First-principles data

SnMg$_3$Se$_2$Te$_2$ (space group Pmmm, orthorhombic), ε_[001] = +2.25%, uniaxial | r²SCAN | lattice constant a 4.072 Å | lattice constant b 5.966 Å | lattice constant c 8.438 Å | density 4.899 g/cm³ | mean distance to the nearest neighbour 2.888 Å | shortest distance from Mg to its first shell of neighbours 2.818 Å
gadolinium copper oxide (space group P2$_1$/c, monoclinic) | PBE+U | lattice constant a 6.630 Å | lattice constant b 5.554 Å | lattice constant c 5.551 Å | β of the conventional cell 114.1 °
HfZrSe4 (space group P-3m1), +2.25% biaxial strain in the (0001) plane | PBE+D3(BJ) | lattice constant a 3.812 Å | lattice constant c 12.00 Å | density 6.439 g/cm³ | mean distance to the nearest neighbour 2.693 Å | shortest distance from Zr to its first shell of neighbours 2.700 Å | longest distance from Zr to its first shell of neighbours 2.700 Å
A15 Nb3Si (space group Pm-3n), at 6 GPa | r²SCAN | lattice constant a 5.044 Å | density 7.939 g/cm³ | mean distance to the nearest neighbour 2.596 Å | shortest distance from Nb to its first shell of neighbours 2.522 Å | longest distance from Nb to its first shell of neighbours 3.089 Å | change in volume -2.971 %; vs expt.: Nb3Si (Ni3P type) at ambient pressure: density 7.3 g/cm³; Nb3Si (Pm-3n) at ambient pressure: a = 5.091 Å (X-ray diffraction)
manganese aluminum telluride MnAl$_2$Te$_4$ (space group I$\bar{4}$2m, tetragonal) | GGA-PBE | lattice constant a 5.974 Å | lattice constant c 12.54 Å | density 4.598 g/cm³ | mean distance to the nearest neighbour 2.672 Å | shortest distance from Mn to its first shell of neighbours 2.714 Å | longest distance from Mn to its first shell of neighbours 2.714 Å
VW$_3$S$_7$Se (space group P3m1, trigonal), under biaxial strain of +1.2% in the (0001) plane | PBE+D3(BJ) | lattice constant a 3.205 Å | lattice constant c 23.98 Å | density 7.050 g/cm³ | mean distance to the nearest neighbour 2.410 Å | shortest distance from S to its first shell of neighbours 2.358 Å | longest distance from S to its first shell of neighbours 2.418 Å
Cd4S2SeTe (space group Pmm2), at 4.5 GPa | rev-vdW-DF2 | lattice constant a 3.778 Å | lattice constant b 3.916 Å | lattice constant c 12.05 Å | density 6.706 g/cm³ | mean distance to the nearest neighbour 2.671 Å | shortest distance from Se to its first shell of neighbours 2.742 Å
chromium copper aluminum carbide Cr$_3$CuAl$_2$C (space group Fd$\bar{3}$m, cubic) | GGA-PBE | lattice constant a 10.94 Å
ordered Hf$_{0.5}$Zr$_{0.5}$O$_2$ (space group Pc, monoclinic), under biaxial strain of +2% in the (100) plane | DFT-LDA | lattice constant a 4.985 Å | lattice constant b 5.262 Å | lattice constant c 5.325 Å | density 8.046 g/cm³ | mean distance to the nearest neighbour 2.071 Å | shortest distance from O to its first shell of neighbours 2.031 Å
Sc-Ta-V compound ScTaV$_4$ (space group F$\bar{4}$3m, cubic) | GGA-PBE | lattice constant a 7.249 Å | density 7.492 g/cm³ | mean distance to the nearest neighbour 2.706 Å
W-Ag compound W$_6$Ag (space group Fmmm, orthorhombic), under biaxial strain of -1.6% in the (100) plane | GGA-PBEsol | lattice constant a 3.205 Å | lattice constant b 4.365 Å | lattice constant c 31.21 Å | density 18.42 g/cm³ | mean distance to the nearest neighbour 2.706 Å | shortest distance from Ag to its first shell of neighbours 2.708 Å
InAlAsSb (space group Pmm2) | GGA-PBEsol | lattice constant a 4.298 Å | lattice constant b 4.341 Å | lattice constant c 6.110 Å | density 4.930 g/cm³ | mean distance to the nearest neighbour 2.584 Å
Mn2As (space group P4/nmm), -1.2% uniaxial strain along [110] | GGA-PBEsol | lattice constant a 3.527 Å | lattice constant c 6.273 Å | density 7.868 g/cm³ | mean distance to the nearest neighbour 2.403 Å | shortest distance from Mn to its first shell of neighbours 2.397 Å | longest distance from Mn to its first shell of neighbours 3.102 Å; vs expt.: unstrained Mn2As (Cu2Sb type, P4/nmm): a = 3.78, c = 6.25 Å
Mo$_2$W$_2$Se$_3$Te$_5$ (space group P3m1, trigonal), ε_[0001] = +2%, uniaxial | rev-vdW-DF2 | lattice constant a 3.440 Å | lattice constant c 27.97 Å | density 8.310 g/cm³ | mean distance to the nearest neighbour 2.659 Å | shortest distance from Mo to its first shell of neighbours 2.562 Å | longest distance from Mo to its first shell of neighbours 2.726 Å
TlSbO$_2$ (space group P4mm, tetragonal), under biaxial strain of -0.75% in the (001) plane | PBE+D3(BJ) | lattice constant a 3.772 Å | lattice constant c 5.209 Å | density 8.024 g/cm³ | mean distance to the nearest neighbour 2.207 Å | shortest distance from Tl to its first shell of neighbours 2.530 Å | longest distance from Tl to its first shell of neighbours 2.530 Å
Nb$_2$Ta$_2$CN$_3$ (space group Cm, monoclinic), ε_[100] = -1.5%, uniaxial | r²SCAN | lattice constant a 10.24 Å | lattice constant b 3.133 Å | lattice constant c 5.481 Å | density 11.51 g/cm³ | mean distance to the nearest neighbour 2.155 Å | shortest distance from N to its first shell of neighbours 2.166 Å
cubic strontium titanium trioxide (space group Pm$\bar{3}$m, cubic), ε_[111] = -4.5%, uniaxial | DFT-LDA | lattice constant a 3.836 Å | density 5.409 g/cm³ | mean distance to the nearest neighbour 2.067 Å | shortest distance from O to its first shell of neighbours 1.918 Å | longest distance from O to its first shell of neighbours 1.918 Å | mean transverse strain 1.212 %; vs expt.: unstrained SrTiO3 (Pm-3m): a = 3.91 Å (single crystal, 298 K, (110)-oriented substrate, X-ray diffraction); unstrained SrTiO3 (perovskite, cubic, Pm-3m): density 5.116 g/cm³ (298 K, X-ray)
Sr2ZrTiO6 (space group Fm-3m), -1% biaxial strain in the (111) plane | r²SCAN | lattice constant a 8.026 Å | density 5.272 g/cm³ | mean distance to the nearest neighbour 2.134 Å | shortest distance from O to its first shell of neighbours 1.948 Å | longest distance from O to its first shell of neighbours 2.065 Å | strain normal to the (111) plane 0.793 %
Ga$_3$InSe$_2$S$_2$ (space group P3m1, trigonal) | PBE+D3(BJ) | lattice constant a 3.755 Å | lattice constant c 15.90 Å | density 4.669 g/cm³ | mean distance to the nearest neighbour 2.461 Å | shortest distance from Se to its first shell of neighbours 2.477 Å | longest distance from Se to its first shell of neighbours 2.478 Å
Sn4C9Si3 (space group P3m1) | rVV10 | lattice constant a 2.991 Å | lattice constant c 27.55 Å | density 5.191 g/cm³ | mean distance to the nearest neighbour 1.882 Å | shortest distance from C to its first shell of neighbours 1.548 Å | longest distance from C to its first shell of neighbours 2.219 Å
lithium iron palladium oxide Li$_3$Fe$_3$PdO$_8$ (space group R$\bar{3}$m, rhombohedral), under biaxial strain of +1.6% in the (0001) plane | r²SCAN | lattice constant a 6.022 Å | lattice constant c 14.34 Å | density 4.677 g/cm³ | mean distance to the nearest neighbour 2.055 Å | shortest distance from Li to its first shell of neighbours 2.168 Å | longest distance from Li to its first shell of neighbours 2.171 Å
ordered W$_{0.5}$Mo$_{0.5}$Al$_5$ (space group P312, trigonal), under biaxial strain of -2% in the (0001) plane | GGA-PBE | lattice constant a 4.813 Å | lattice constant c 8.952 Å | density 5.082 g/cm³ | mean distance to the nearest neighbour 2.749 Å | shortest distance from Al to its first shell of neighbours 2.745 Å | longest distance from Al to its first shell of neighbours 2.812 Å
tantalum titanium carbide TaTi$_4$C$_5$ (space group R$\bar{3}$m, rhombohedral), under biaxial strain of +1.5% in the (0001) plane | GGA-PBEsol | lattice constant a 3.112 Å | lattice constant c 37.05 Å | density 6.934 g/cm³ | mean distance to the nearest neighbour 2.172 Å | shortest distance from C to its first shell of neighbours 2.156 Å | longest distance from C to its first shell of neighbours 2.200 Å
calcium silver cobalt arsenide CaAgCoAs$_2$ (space group I$\bar{4}$m2, tetragonal) | GGA-PBE | lattice constant a 4.183 Å | lattice constant c 10.93 Å | density 6.191 g/cm³ | mean distance to the nearest neighbour 2.676 Å
cobalt silver indium arsenide Co$_2$AgInAs$_7$ (space group P2$_1$/m, monoclinic) | GGA-PBE | lattice constant a 6.765 Å | lattice constant b 10.45 Å | lattice constant c 6.771 Å | β of the conventional cell 109.3 °
AuSi$_2$N$_3$ (space group Cmc2$_1$, orthorhombic), under biaxial strain of +2.4% in the (100) plane | r²SCAN | lattice constant a 9.417 Å | lattice constant b 5.714 Å | lattice constant c 5.127 Å | density 7.106 g/cm³ | mean distance to the nearest neighbour 1.825 Å | shortest distance from Si to its first shell of neighbours 1.754 Å
rubidium magnesium iron fluoride Rb$_3$MgFe$_2$F$_9$ (space group P6$_3$/mmc, hexagonal) | PBE+U | lattice constant a 6.045 Å | lattice constant c 14.54 Å
ordered Sc$_{0.6}$In$_{0.4}$N (space group R$\bar{3}$m, rhombohedral), ε_[0001] = -1.2%, uniaxial | GGA-PBEsol | lattice constant a 3.242 Å | lattice constant c 38.44 Å | density 6.187 g/cm³ | mean distance to the nearest neighbour 2.250 Å | shortest distance from In to its first shell of neighbours 2.308 Å | longest distance from In to its first shell of neighbours 2.309 Å
Gd2OSe2 (space group Pnma) | GGA-PBEsol | lattice constant a 15.98 Å | lattice constant b 3.920 Å | lattice constant c 6.997 Å | density 7.401 g/cm³ | mean distance to the nearest neighbour 2.487 Å; vs expt.: a = 16.05, b = 3.938, c = 7.031 Å (153 K, diffraction, on the paper's own axes)
HgBi3 (space group Pm-3m) | DFT-LDA | lattice constant a 4.824 Å | density 12.24 g/cm³ | mean distance to the nearest neighbour 3.411 Å
hafnium titanium nitride Hf$_2$Ti$_5$N$_7$ (space group Immm, orthorhombic), under biaxial strain of -2.4% in the (001) plane | GGA-PBEsol | lattice constant a 2.968 Å | lattice constant b 4.209 Å | lattice constant c 21.60 Å | density 8.546 g/cm³ | mean distance to the nearest neighbour 2.097 Å | shortest distance from Hf to its first shell of neighbours 2.105 Å
AlGaScInO$_6$ (space group R3, rhombohedral), ε_[0001] = -0.75%, uniaxial | GGA-PBEsol | lattice constant a 5.137 Å | lattice constant c 13.85 Å | density 5.549 g/cm³ | mean distance to the nearest neighbour 1.952 Å | shortest distance from Ga to its first shell of neighbours 1.953 Å | longest distance from Ga to its first shell of neighbours 2.074 Å